NaLiFe₂F₆ in Amm2, AFM, alternating (100) planes by PBEsol0 → largest on-site spin moment 3.734 μ_B
HfVAsP in Imm2 by PET-OMat-S (machine-learned potential) → average volume per atom 16.7 Å^3/atom
low-cristobalite AlPO4 in C2221 by PBE → average volume per atom 15.7 Å^3/atom; vs measured: AlPO4 (P3121): volume 12.86 Å³/atom (diffraction)
InSb₃Se₃Te₃, 2D sheet, with the lattice vectors of BiSb₃Se₃Te₃ by PBEsol → calculated electronic band gap 0.46 eV
stannite Cu2ZnGeSe4 in I-42m, -1.5% biaxial strain in the (001) plane by PBEsol → average volume per atom 21.2 Å^3/atom; vs measured: unstrained Cu2ZnGeSe4 (I-42m): volume 21.73 Å³/atom (diffraction)
Sr₂CaO₃ in P3̄m1, (0001)-plane biaxial strain: +1.2% by PBE → lattice parameter a 3.638 Å, unit-cell parameter c 8.756 Å, crystallographic density D_x 4.357 g/cm³, avg. NN distance r_NN 2.543 Å, minimum distance from Ca to its nearest neighbors 2.499 Å, largest Ca–ligand distance in the first coordination shell 2.499 Å
SiGe in P2₁/m, (001)-plane biaxial strain: +2% by r2SCAN → lowest optical phonon frequency at Γ (imaginary shown as negative) 90.91 cm^-1
Ta₂WMoSe₈ in Pmm2, (010)-plane biaxial strain: +1.2% by LDA (remark: doubtful) → electronic DOS in a window of about ±0.4 eV centered on the Fermi energy 0.467 states/eV per atom